Volume: calculated and measured

Na6(PO4)2·H2O (C2/c): expt.: 11.35 Å³/atom (diffraction) | calculated: r2SCAN+rVV10 10.93 Å³/atom; the RPA on the volume (on PBEsol's orbitals) 11.31 Å³/atom; r2SCAN meta-GGA 11.12 Å³/atom
B2 TiOs (Pm-3m): expt.: 14.47 Å³/atom (diffraction); 14.61 Å³/atom (diffraction) | calculated: r2SCAN meta-GGA 14.62 Å³/atom; HSE06 hybrid DFT 14.47 Å³/atom; DFT-LDA 14.04 Å³/atom; GGA-PBEsol 14.34 Å³/atom; GGA-PBE 14.81 Å³/atom; B3LYP 14.97 Å³/atom; BEEF-vdW 14.86 Å³/atom; PBE0 14.51 Å³/atom
C10H6O4N4 (Fmmm): expt.: 9.86 Å³/atom (293 K, diffraction) | calculated: DFT-LDA 8.827 Å³/atom; vdW-DF3-opt1 9.197 Å³/atom; PET-MAD-S 1.6+D3(BJ) (machine-learned potential) 9.658 Å³/atom; r2SCAN+D3(BJ)-ATM 9.499 Å³/atom; r2SCAN+D3(BJ) 9.409 Å³/atom; r2SCAN+rVV10 9.29 Å³/atom; HSE06+D3(BJ) 9.709 Å³/atom; rVV10 9.564 Å³/atom
C3H5ClN2O (P21/c): expt.: 10.48 Å³/atom (173 K, diffraction) | calculated: r2SCAN+rVV10 10.1 Å³/atom; rVV10 10.3 Å³/atom; HSE06+D3 10.55 Å³/atom; r2SCAN+D3(BJ) 10.24 Å³/atom
C6H16N4O6 (P21/c): expt.: 8.22 Å³/atom (150 K, diffraction) | calculated: r2SCAN+rVV10 7.75 Å³/atom
Sr2FeTaO6 (P21/c): expt.: 12.57 Å³/atom (diffraction) | calculated: r2SCAN+U 12.53 Å³/atom; r2SCAN meta-GGA 12.51 Å³/atom
B20 FeGe (P213): expt.: 12.89 Å³/atom (diffraction) | calculated: PBE+D3 12.26 Å³/atom; PBE0 13.87 Å³/atom; r2SCANh 13.59 Å³/atom; GGA-PBEsol 12.14 Å³/atom; MS2 12.14 Å³/atom; GGA-PBE 12.68 Å³/atom; HSE06 hybrid DFT 13.96 Å³/atom; DFT-LDA 11.68 Å³/atom
K9BiP4S16 (P21212): expt.: 26.44 Å³/atom (273 K, diffraction) | calculated: r2SCAN+rVV10 25.76 Å³/atom
CsC4O3N2H4I (P-1): expt.: 15.54 Å³/atom (293 K, diffraction) | calculated: r2SCAN meta-GGA 15.82 Å³/atom
TlInS2-III: expt.: 23.43 Å³/atom (diffraction); 23.63 Å³/atom (diffraction) | calculated: GGA-PBE 24.82 Å³/atom; r2SCANh 24.05 Å³/atom; DFT-LDA 22.77 Å³/atom; GGA-PBEsol 23.32 Å³/atom; r2SCAN+rVV10 23.7 Å³/atom; r2SCAN meta-GGA 24.16 Å³/atom; HSE06+D3 22.95 Å³/atom; SevenNet-0 (machine-learned potential) 24.79 Å³/atom
La4InSbS9 (P41212): expt.: 24.90 Å³/atom (293 K, diffraction) | calculated: r2SCANh 25.37 Å³/atom; PBE0 25.26 Å³/atom; revPBE+D3 23.98 Å³/atom; HSE06 hybrid DFT 25.28 Å³/atom; r2SCAN+D3 24.9 Å³/atom; r2SCAN meta-GGA 25.41 Å³/atom; GGA-PBEsol 24.18 Å³/atom; HSEsol 24.39 Å³/atom
Cs2CuO2 (I4/mmm): expt.: 23.03 Å³/atom (diffraction) | calculated: HSE06 hybrid DFT 26.9 Å³/atom; PET-OMat-S (machine-learned potential) 27.03 Å³/atom; r2SCAN meta-GGA 26.24 Å³/atom; GGA-PBEsol 25.06 Å³/atom; rev-vdW-DF2 25.64 Å³/atom
C3H14FInN2O6P2 (P-1): expt.: 9.14 Å³/atom (293 K, diffraction) | calculated: r2SCAN+rVV10 8.83 Å³/atom
Sb4O5Cl2 (P21/c): expt.: 19.51 Å³/atom (293 K, diffraction) | calculated: rev-vdW-DF2 19.89 Å³/atom; r2SCAN+rVV10 19.35 Å³/atom
N2O3 (P212121): expt.: 14.18 Å³/atom (diffraction) | calculated: r2SCAN+D4 14.01 Å³/atom; HSE06+D3 15.13 Å³/atom; r2SCAN+rVV10 13.18 Å³/atom
K3GdAs2S8 (C2/c): expt.: 27.30 Å³/atom (200 K, diffraction) | calculated: r2SCAN+rVV10 26.82 Å³/atom; PBE+U 29.39 Å³/atom